Crystal, Symmetry, Case, Functional, Remark, Result, experiment
SnSi3O8, C2/m, -, PBEsol, -, calculated density 5.148 g cm⁻³; nearest-neighbor distance averaged over all atoms 1.812 angstrom; lattice parameter along the a axis 8.600 angstrom; unit cell dimension b 5.687 angstrom; lattice parameter c 4.367 angstrom; lattice angle β of the conventional cell 91.54 °, -
BN, P-6m2, -, LDA, doubtful: it includes the strain energy of another functional's geometry, E_form -1.55 eV atom⁻¹, "BN (c-BN (cubic)): formation enthalpy = -266.8 kJ/mol (298 K, fluorine bomb calorimetry)"
TaNbCN, Pmm2, +2.4% equibiaxial strain in (010), PBE, without LO-TO splitting, highest-frequency Γ mode without LO–TO splitting 587 1/cm, -
Ti2CoCu, P4/mmm, +2% uniaxial strain along [100], PBEsol, -, atomic volume 13.3 Å³/atom, -
Ge3N4, P31c, +3.6% uniaxial strain along [0001], PBEsol, -, mean lateral strain ε_lat -0.890 %, -
3R-WS2, R3m, -3% equibiaxial strain in (0001), PBE+D3(BJ), -, strain energy 31.82 meV atom⁻¹; average in-plane stress (tensile positive) -10.14 GPa, -
InGa4AlN6, P3m1, -, PBEsol, -, calculated band-gap energy 1.02 eV, -
W3TaS7Se, P3m1, -, PBE+rVV10L, -, electronic density of states near the Fermi level (within about 0.4 eV) 0.181 states/eV per atom, -
Hf2TiMoN4, R3m, +0.75% equibiaxial strain in (11-20), PBE, -, calculated band-gap energy 0.00 eV, -
SiO2, P6222, -0.75% uniaxial strain along [1-100], PBEsol, -, strain energy 0.339 meV atom⁻¹; uniaxial stress σ (positive in tension) -0.916 GPa, -
Sn3GeSi2N8, Pm, -2.25% equibiaxial strain in (001), PBE, -, atomic volume 13.6 Å³/atom, -
NaLiH2, P4/mmm, -, PBEsol, -, bulk modulus K 30 GPa, -
berthierite (FeSb2S4), Pnma, -1.2% equibiaxial strain in (001), PET-OMAD-S (machine-learned potential), -, atomic volume 18.8 Å³/atom, unstrained FeSb2S4 (Pnma): volume = 21.77 Å³/atom (diffraction)
GeSi2C3, P63mc, -0.8% equibiaxial strain in (11-20), GFN1-xTB (tight binding), -, average electron effective mass 0.61 m₀, -
W3MoO12, Pmm2, -, r²SCAN, doubtful, hole effective mass (harmonic mean over directions) 1.612 m₀, -
B20 FeSi, -, 8 GPa, HSE06, "doubtful: the step to a band edge, which was taken from another method's bands, may not hold here", calculated band-gap energy 1.39 eV, "FeSi (P213) at ambient pressure: band gap = 0.04 eV (approximate, correlated semiconductor, low-temperature gap)"